Hg5ZnSe3Te3 [#156] | PET-MAD-S 1.6 (machine-learned potential) | lowest zone-centre optic mode frequency (negative when imaginary) 14.52 cm-1
WRu4Al3 [#139] | PET-OMat-S (machine-learned potential) | lowest zone-centre optic mode frequency (negative when imaginary) 129.8 cm-1
BaAg2SnSe3Te [#1] | SevenNet-0 (machine-learned potential) | lowest zone-centre optic mode frequency (negative when imaginary) 20.66 cm-1
PdCo4Ag [#216] | SevenNet-l3i5 (machine-learned potential) | lowest zone-centre optic mode frequency (negative when imaginary) 99.72 cm-1
Hg2MgSSe2 [P-3m1] | DFT-PBEsol | lowest zone-centre optic mode frequency (negative when imaginary) -75.96 cm-1
TaWMo2S8 [#156] | rVV10 | lowest zone-centre optic mode frequency (negative when imaginary) 16.67 cm-1
CaAuMg3 [#107] | MACE-MPA-0 (machine-learned potential) | lowest zone-centre optic mode frequency (negative when imaginary) 84.85 cm-1
TiSiC2 [P-4m2] | DFT-PBEsol | lowest zone-centre optic mode frequency (negative when imaginary) 255.5 cm-1
K3BrI2 [#44] | PET-OMat-S (machine-learned potential) | lowest zone-centre optic mode frequency (negative when imaginary) 18.69 cm-1
Si [#12], (010) biaxial strain, ε = +3.6% | Stillinger-Weber (force field) | lowest zone-centre optic mode frequency (negative when imaginary) 123.6 cm-1
NaLaHf2O6 [#123] | MACE-MPA-0 (machine-learned potential) | lowest zone-centre optic mode frequency (negative when imaginary) -71.82 cm-1
AgBi2 [P-3m1] | vdW-DF2 | lowest zone-centre optic mode frequency (negative when imaginary) 55.68 cm-1
Sc3As4 [#220] | PET-OMat-S (machine-learned potential) | lowest zone-centre optic mode frequency (negative when imaginary) 39.25 cm-1
Sn7Si5 [Pm] | GFN1-xTB (tight binding) | lowest zone-centre optic mode frequency (negative when imaginary) -29.43 cm-1
MnIrNiAl [#47] | DFT (r2SCAN) (remark: doubtful: it relaxed to a cell whose proportions differ from the given one's by over 8%) | lowest zone-centre optic mode frequency (negative when imaginary) 126.9 cm-1
Rb3SiH7 [P4/mbm] | PET-MAD-S 1.6 (machine-learned potential) | lowest zone-centre optic mode frequency (negative when imaginary) 29.96 cm-1
NpO2F2 [#166] | rVV10 | lowest zone-centre optic mode frequency (negative when imaginary) 83.59 cm-1
BeFe2Si [P4/mmm] | DFT-PBEsol (remark: doubtful: differences from other cells or methods may come from unequal k-meshes, smearings or other settings) | lowest zone-centre optic mode frequency (negative when imaginary) 219.7 cm-1
NaNCO [#160], (0001) biaxial strain, ε = +1.2% | DFT-PBEsol | lowest zone-centre optic mode frequency (negative when imaginary) 111.6 cm-1 | average ε∞ 2.186 | static refractive index n(0) averaged over directions 1.478 | linear birefringence (e-ray index minus o-ray index) 0.262 [lab value: unstrained NaNCO (R3m): refractive index 1.39 (powder, at 589 nm, in the basal plane, grain immersion)]
Co2MnPd [P4/nmm] | DFT-PBEsol | lowest zone-centre optic mode frequency (negative when imaginary) 93.17 cm-1
Kr [P63/mmc], +2% uniaxial strain along [1-100] | r2SCAN+D3(BJ) | lowest zone-centre optic mode frequency (negative when imaginary) 23.35 cm-1
Ti2Co3Al2 [#160] | SevenNet-l3i5 (machine-learned potential) | lowest zone-centre optic mode frequency (negative when imaginary) 55.23 cm-1
MoAlF6 [#225] | MACE-MPA-0 (machine-learned potential) | lowest zone-centre optic mode frequency (negative when imaginary) -72.25 cm-1
C28H16S2 [P21/c], at 3 GPa | HSE06+D3(BJ) | lowest zone-centre optic mode frequency (negative when imaginary) 26.94 cm-1
Ni2AuZn [#123] | HISS (remark: doubtful: the cell isn't fully relaxed) | lowest zone-centre optic mode frequency (negative when imaginary) 108.2 cm-1
Al6N3As2Sb [#8] | PET-MAD-S 1.6 (machine-learned potential) | lowest zone-centre optic mode frequency (negative when imaginary) 77.28 cm-1
C7H4Cl2O [#4], under 4 GPa pressure | rVV10 | lowest zone-centre optic mode frequency (negative when imaginary) 28.33 cm-1
Au3CoIn2 [#156] | PET-OMat-S (machine-learned potential) | lowest zone-centre optic mode frequency (negative when imaginary) 30.89 cm-1
C28H24N2O4S4 [#2], under 0.5 GPa pressure | PET-MAD-S 1.6+D3(BJ) (machine-learned potential) | lowest zone-centre optic mode frequency (negative when imaginary) 44.42 cm-1
ScNiC2 [#38] | MACE-MPA-0 (machine-learned potential) | lowest zone-centre optic mode frequency (negative when imaginary) 168.0 cm-1
TiNi5 [#194] | PET-OMat-S (machine-learned potential) | lowest zone-centre optic mode frequency (negative when imaginary) -56.81 cm-1
BaPb3O4 [#65] | MACE-MPA-0 (machine-learned potential) | lowest zone-centre optic mode frequency (negative when imaginary) -238.5 cm-1